Formula; Space group; Case; Functional; Remark; Theoretical min. direct gap [eV]; measured
HfSiO4; P63mc; (10-10) surface, 5.1 Å film; HSE06; -; 6.068; -
SnZnSe₂; R3m; -; rev-vdW-DF2; -; 0.514; -
ordered PbSe₀.₅Te₀.₅; P4mm; (110)-oriented surface, 9.5 Å thick; r²SCAN; -; 0.860; bulk PbSe0.5Te0.5 (alloy, Fm-3m): band gap 0.3 eV (300 K, optical gap)
ZnGeCl₆; C2; -; PBEsol+D3; -; 2.443; -
GaAl₂N₃; Cmc2₁; (100)-oriented surface, 14.1 Å thick; HSE06@PBE; -; 4.078; GaAl2N3 (alloy, P63mc): band gap 4.87 eV (film, optical transmittance and reflectance)
AlVC2; P63mc; -; HSE06; -; 1.442; -
ullmannite-type PdSbS; -; (001)-oriented surface, 12.5 Å thick; PBE; doubtful: the gap is so narrow that the bands may be crossed or inverted; 0.208; -
HfSSe; P3m1; ultrathin sheet, number of layers: 3; vdW-DF-cx; -; 1.319; -
LuAgSe₂; P2₁2₁2₁; -; PBEsol; -; 0.988; -
β-Ga2O3; C2/m; (100) surface, 17.9 Å film; HSE06@PBE; -; 3.965; bulk Ga2O3 (β, C2/m): smallest direct gap 4.9 eV (ARPES)
Al4C2Si; -; (11-20) film, about 7 Å thick (on the ordered crystal's own axes), with Sn for the outermost Si; r²SCAN; -; 0.529; -
K2PtCl6-type rubidium hexachlorotellurate; -; -; r²SCAN; -; 3.002; -
GeSi₂N₄; P2₁/m; (010)-oriented surface, 5.9 Å thick; PBEsol; -; 1.671; -
PTeAsSe₂; Cm; ultrathin sheet, number of layers: 2; HSE06@PBE; -; 0.652; -
ordered Ge₀.₅Si₀.₅O₂; P4̄2₁m; (100)-oriented surface, 8.6 Å thick; PBE0@PBE; -; 5.650; -
ferroelectric orthorhombic hafnium oxide; -; (100)-oriented surface, 7.9 Å thick; HSE06@PBE; -; 5.873; bulk HfO2 (monoclinic, P21/c): smallest direct gap 5.61 eV (powder, 300 K, diffuse reflectance)
zinc blende ZnS; -; (110)-oriented surface, 13.3 Å thick; LDA; -; 2.206; bulk ZnS (zincblende, F-43m): band gap 3.68 eV (300 K)
Ge2Si; C2/c; -; HSE06@PBE; -; 1.176; -
TiSiC₂; P3m1; (112̄0)-oriented surface, 8.1 Å thick; HSE06; -; 1.877; -
Cs₂TiBrICl₄; I4mm; -; LDA; -; 1.151; -
ordered Ga₀.₈Al₀.₂P; Imm2; (100)-oriented surface, 3.9 Å thick; PBE; -; 2.012; -
scrutinyite-type tin dioxide; -; (100)-oriented surface, 9.5 Å thick; r²SCAN; -; 1.805; SnO2 (Pbcn): band gap 3.79 eV (film, (100) face, optical transmittance)
4H-tin disulfide; -; ultrathin sheet, 1-layer slab; HSE06; -; 2.746; bulk SnS2 (CdI2 type (C6), P-3m1): smallest direct gap 2.88 eV (direct transition, optical absorption)
rock salt calcium selenide; -; (110)-oriented surface, 4.2 Å thick; revTPSS; -; 2.807; bulk CaSe (Fm-3m): smallest direct gap 4.9 eV